Calculated properties

| formula | space group | theory | volume [Å³/atom] | experimental value |
|---|---|---|---|---|
| orthorhombic calcium chloride | Pnnm | PW91 | 28.9 | volume 28.09 Å³/atom (diffraction) |
| W3HfS8 | P-6m2 | vdW-DF-cx | 18.5 | - |